Calculated properties

According to TM, I$_\text{Se}$ in NiAs-type titanium(II) selenide (P6$_3$/mmc) (1 in 18) (remark: doubtful: the average over energy may be far from the value at the Fermi level itself, and can even change the other way) has a near-Fermi-level density of states (DOS, window half-width ≈ 0.4 eV) of 0.723 states/eV per atom.
According to r2SCAN+SOC, neutral Pt$_\text{Rh}$ in V$_2$RhPt intermetallic (Cmmm) (32-atom cell) has a near-Fermi-level density of states (DOS, window half-width ≈ 0.4 eV) of 0.821 states/eV per atom.
According to GGA-PBEsol, Mn substituting for Ag (site 2 of 2) in Ag3PSe4 (Pmn21) (1 in 12) has a unit-cell edge length a of 7.838 Å, a unit-cell edge length b of 7.164 Å, a c of 6.604 Å, an average bond length at the dopant site (6 nearest neighbors) of 2.746 Å and a relative change in volume per atom of -0.443 %.
At the HSE06 level, a (100) slab of LaNb$_2$Al$_4$ intermetallic (I4/mmm) (14.0 Å film) shows a calculated bandgap of 0.00 eV.
At the LDA level, a (10$\bar{1}$0) slab of YCuPb intermetallic (P6$_3$mc) (15.8 Å film) (remark: doubtful: it includes the strain energy of another functional's geometry) shows a surface energy σ of 1.59 J m⁻².
According to HSE06, a (001) slab of iron nickel germanide Fe$_5$Ni$_6$Ge (Immm) (15.7 Å film) (remark: doubtful) has an electron spin polarization in an energy window around E$_F$ of -26.93 %.
According to r²SCAN, In substituting for Mg in Mg2TiSn (P4/mmm) (1 in 16) has a unit-cell edge length a of 4.238 Å, a c of 4.410 Å, an average bond length at the dopant site (12 nearest neighbors) of 3.046 Å and a relative change in volume per atom of 0.339 %.
At the SevenNet-l3i5 (machine-learned potential) level, neutral V$_\text{Ca}$ in calcium cadmium oxide CaCd$_3$O$_4$ (P4/mmm) (32-atom cell, from the pure elements) shows a ΔE$_f$ of 7.19 eV.
According to vdW-DF, Se$_\text{Te}$ in barium lanthanum telluride BaLaTe$_2$ (R$\bar{3}$m) (1 in 14) (remark: doubtful) has a near-Fermi-level density of states (DOS, window half-width ≈ 0.4 eV) of 0.802 states/eV per atom.
At the HSE06 level, a (010) slab of indium titanium fluoride InTiF$_5$ (Imm2) (13.4 Å film) shows an E$_{vac}$ − E$_{CBM}$ of 5.14 eV.
At the GGA-PBEsol level, a (11$\bar{2}$0) slab of Ru$_2$Co$_3$Ni intermetallic (P3m1) (6.5 Å film) shows a surface energy σ of 3.00 J m⁻².
According to GGA-PBEsol, a (100) slab of Fe$_2$Pd$_6$Ag intermetallic (C2/m) (8.1 Å film) has a surface energy σ of 1.96 J m⁻².
At the r²SCAN level, a (100) slab of CaScPt$_2$Al intermetallic (I$\bar{4}$m2) (10.4 Å film) shows an average nearest-neighbor distance of 2.652 Å, a film thickness measured between the outermost atomic centers of 8.531 Å and a shortest interatomic contact of 2.456 Å.
According to r2SCAN+D4, KRb5Br6 (Cm) has an ε$_s$ of 4.8.
At the r2SCAN+SOC level, a (10$\bar{1}$0) slab of PtAgBi$_2$ intermetallic (P$\bar{3}$m1) (7.7 Å film) shows a near-Fermi-level density of states (DOS, window half-width ≈ 0.2 eV) of 0.551 states/eV per atom.
At the HSE06 level, a (0001) slab of francium arsenide Fr$_3$As (P6$_3$/mmc) (5.7 Å film) shows an E$_{vac}$ − E$_{CBM}$ of 1.72 eV.
At the HISS level, the yttrium iron oxide YFe$_2$O$_4$ (P2/m) (remark: doubtful: the cells may differ in a second way, such as a distortion that only some of them made, so their differences needn't come from the stated change) shows a calculated widest DOS gap near the Fermi level E$_F$ of 1.633 eV, a calculated energy gap between occupied and unoccupied states of 1.441 eV and a largest atomic spin magnetic moment of 3.854 μB.
According to r2SCANh, monoclinic AlNbO4 (C2/m) has a calculated widest DOS gap near the Fermi level E$_F$ of 4.947 eV and a calculated energy gap between occupied and unoccupied states of 4.947 eV.
At the r2SCAN+rVV10 level, the (10-10) surface of Y3CuGa2Al3 (P-62m) (6.0 Å film) shows a near-Fermi-level density of states (DOS, window half-width ≈ 0.2 eV) of 0.768 states/eV per atom.
At the r²SCAN level, Ga$_\text{Ge}$ in SnHfGe$_2$O$_7$ (C2) (16.7% Ga) shows a total magnetization of the cell of 1 μB and a largest atomic spin magnetic moment of 0.213 μB.
According to r2SCAN-L, WOs$_2$Ga intermetallic (P4/mmm) has a near-Fermi-level density of states (DOS, window half-width ≈ 0.4 eV) of 0.579 states/eV per atom.
According to r2SCAN+rVV10, Cd$_\text{Na}$ in cesium sodium tantalum sulfide CsNa$_2$TaS$_4$ (I$\bar{4}$2m) (1 in 8) has a total magnetization of the cell of 1 μB and a largest atomic spin magnetic moment of 0.174 μB.
At the MACE-MPA-0 (machine-learned potential) level, the magnesium gallium arsenide MgGaAs (C2) (remark: doubtful) shows an E$_{form}$ of -0.33 eV atom⁻¹.
At the r²SCAN level, magnesium telluride (P4$_2$/mnm) shows a V/N of 35.1 Å³/atom. When MgTe (P63mc) is measured, the volume is 32.42 Å³/atom (diffraction).